crystal; space group; case; observed; functional; remark; result
umangite (Cu3Se2); -; +2% (001) biaxial strain, out-of-plane dimension fixed; -; GGA-PBE; -; "N(E) within ~0.2 eV of E_F 0.868 states/eV per atom; elastic strain energy 6.585 meV per atom; half-trace of the in-plane stress tensor (compression negative) 2.773 GPa"
BaZn2As2; Pnma; +3% uniaxial strain along [100]; -; LDA; -; "longest As–X distance (X = first-shell neighbor) 2.569 angstrom; mean strain normal to the load axis -0.758 %"
monoclinic Al3Sc2BN6; #8; -; -; PET-MAD-S 1.6 (machine-learned potential); -; atomic volume 10.8 Å3/atom
orthorhombic InS (indium monosulfide); #62; -; -; GGA-PBE; doubtful; total density of states (TDOS) at E_F 0.172 states/eV per atom
tetragonal Zr3GeO8; #121; biaxial ε_∥ = -1.6%, (001) plane; unstrained Zr3GeO8 (I-42m): volume = 10.91 Å³/atom (diffraction); rigid-ion Morse (force field); -; atomic volume 10.8 Å3/atom
tetragonal SnTiSr2O6; #99; biaxial ε_∥ = +0.75%, (001) plane; -; RPBE; -; CBM effective mass 2.92 mₑ
NbSi3C2Ge2; P3m1; at 4 GPa; -; GGA-PBEsol; -; "lattice constant a 3.013 angstrom; cell parameter along the c axis 28.38 angstrom; calculated density 5.155 g/cm^3; avg. NN distance r_NN 2.116 angstrom; shortest Si–X distance (X in the first shell) 1.824 angstrom; relative volume change -2.751 %"
diamond (carbon); -; -; volume = 5.67 Å³/atom (293 K, diffraction); AM05; -; atomic volume 5.6 Å3/atom